First-principles data

1. ε-FeSi (space group P213), +0.8% biaxial strain in the (001) plane: SevenNet-l3i5 (machine-learned potential) cell volume per atom 11 Å³ per atom
2. trigonal CdHgSe₂ (space group P3m1, trigonal), -1% biaxial strain in the (0001) plane: r2SCAN cell volume per atom 29 Å³ per atom
3. NiAs-type CrSb (space group P63/mmc): PBEsol cell volume per atom 19 Å³ per atom; vs expt.: volume = 19.88 Å³/atom (diffraction)
4. orthorhombic ZnCdCu₂F₈ (space group Cccm, orthorhombic): PBE cell volume per atom 12 Å³ per atom
5. CoAuSn8 (space group C222): PBEsol cell volume per atom 23 Å³ per atom
6. CdAg2Sn (space group Fm-3m): PBE cell volume per atom 21 Å³ per atom
7. gray antimony (Sb): r2SCAN cell volume per atom 32 Å³ per atom; vs expt.: volume = 29.99 Å³/atom (78 K, diffraction)
8. InGa2P3 (space group Cm): LDA cell volume per atom 21 Å³ per atom
9. V2HfSi (space group Fm-3m): MACE-MPA-0 (machine-learned potential) cell volume per atom 15 Å³ per atom
10. trigonal Cd₄S₃Se (space group P3m1, trigonal), at 2 GPa: PET-OMat-S (machine-learned potential) cell volume per atom 26 Å³ per atom
11. trigonal CdGeSb₂Te₅ (space group P3m1, trigonal), -2% biaxial strain in the (0001) plane: rev-vdW-DF2 cell volume per atom 30 Å³ per atom
12. cubic Li₃La (space group Pm3̄m, cubic): PBEsol cell volume per atom 26 Å³ per atom
13. Ba3ZrSn2O9 (space group P4/mmm), at 8 GPa: PBEsol cell volume per atom 14 Å³ per atom
14. rhombohedral Lu₂Pt₈GaSb (space group R3m, rhombohedral): MACE-MPA-0 (machine-learned potential) cell volume per atom 18 Å³ per atom
15. hexagonal NiBNP (space group P6̄m2, hexagonal), -1.2% biaxial strain in the (0001) plane: LDA cell volume per atom 13 Å³ per atom
16. cubic Hf₃ZrO₈ (space group Pm3̄m, cubic): r2SCAN cell volume per atom 11 Å³ per atom
17. rhombohedral ZrTi₄Nb₃N₈ (space group R3m, rhombohedral): LDA cell volume per atom 10 Å³ per atom
18. PbSe (space group Fm-3m), at 4 GPa: GFN1-xTB (tight binding) cell volume per atom 25 Å³ per atom; vs expt.: PbSe (Fm-3m) at ambient pressure: volume = 28.71 Å³/atom (diffraction)
19. tetragonal lutetium orthotantalate (space group P4̄m2, tetragonal): PBE cell volume per atom 11 Å³ per atom; vs expt.: LuTaO4 (P2/c): volume = 11.92 Å³/atom (diffraction)
20. trigonal LaScGaN₃ (space group P3m1, trigonal): PBE cell volume per atom 13 Å³ per atom
21. tetragonal In₅PAs₄ (space group I4̄m2, tetragonal), +1.5% uniaxial strain along [110]: LDA cell volume per atom 27 Å³ per atom
22. Ga2AlP2As (space group P3m1), -2% uniaxial strain along [1-100]: PBE cell volume per atom 22 Å³ per atom
23. AgCuIn (space group Cm), +3% biaxial strain in the (001) plane: PBEsol cell volume per atom 17 Å³ per atom
24. Ta5MoN6 (space group P-6m2): r2SCAN cell volume per atom 11 Å³ per atom
25. LiCo6P4 (space group P-6m2): PET-OMat-S (machine-learned potential) cell volume per atom 11 Å³ per atom
26. monoclinic HfTi₃Si₃Ge (space group Pm, monoclinic), +3.6% biaxial strain in the (010) plane: PBE cell volume per atom 17 Å³ per atom
27. tetragonal OsTcO₆ (space group P4/mmm, tetragonal): PBEsol cell volume per atom 13 Å³ per atom
28. rhombohedral sodium tetrafluoroantimonate(III) (space group R3̄m, rhombohedral): r2SCAN cell volume per atom 14 Å³ per atom; vs expt.: NaSbF4 (P21/c): volume = 15.83 Å³/atom (diffraction)
29. hexagonal BaAs₂ (space group P6/mmm, hexagonal): PET-MAD-S 1.6 (machine-learned potential) cell volume per atom 29 Å³ per atom; vs expt.: BaAs2 (Pc): volume = 28.99 Å³/atom (diffraction)
30. W4S7Se (space group Pm), -0.8% biaxial strain in the (001) plane: MACE-MPA-0+D3(BJ) (machine-learned potential) cell volume per atom 18 Å³ per atom
31. trigonal YAl₂N₃ (space group P3̄m1, trigonal): WC cell volume per atom 10 Å³ per atom
32. triclinic Co₂Ir₂NiCu₃ (space group P1, triclinic), +1.6% biaxial strain in the (001) plane: PBE cell volume per atom 13 Å³ per atom